{"formula": "AlNb₂Ru₆Ti₃", "sg": "C2/m, No. 12", "xc": "GAM", "mean atomic volume [Å³/atom]": 15}
{"formula": "Pd2AuAl", "sg": "P4/mmm", "xc": "PBEsol", "mean atomic volume [Å³/atom]": 15}
{"formula": "Mg2Y3In", "sg": "P-3m1", "xc": "r2SCAN+D3(BJ)-ATM", "mean atomic volume [Å³/atom]": 27}
{"formula": "Ga2S3", "sg": "I41md", "measured": "Ga2S3 (Cc): volume = 21.34 Å³/atom (294 K, diffraction)", "xc": "PET-OMat-S (machine-learned potential)", "mean atomic volume [Å³/atom]": 25}